Computed values

DFT-r2SCAN predicts that rhombohedral TaSiC2 (R3m, #160) (-2.4% uniaxial strain along [1-100], other dimensions held) has a N(E) within ~0.2 eV of EF of 0.374 states/eV per atom, an average Fermi velocity of 3.675 10⁵ m/s, a strain energy of 9.567 meV atom⁻¹ and a σ_uniaxial (tensile > 0) of -10.39 GPa.
Experimentally, LuGa3 (Pm-3m) has a volume of 18.11 Å³/atom (diffraction). DFT-PBE gives LuGa3 (Pm-3m) a cell volume per atom of 18.7 A^3/atom.
DFT-PBE predicts that monoclinic Ni8Ge5Si3 (Pm, #6) (+1.5% shear strain between [100] and [010]) has a N(E) within ~0.4 eV of EF of 0.313 states/eV per atom, a strain energy of 1.035 meV atom⁻¹ and a shear stress τ of 1.656 GPa.
DFT-PBE gives monoclinic Pb8Cd2S5Te5 (Cm, #8) (+1% uniaxial strain along [100]) a cell volume per atom of 31.4 A^3/atom.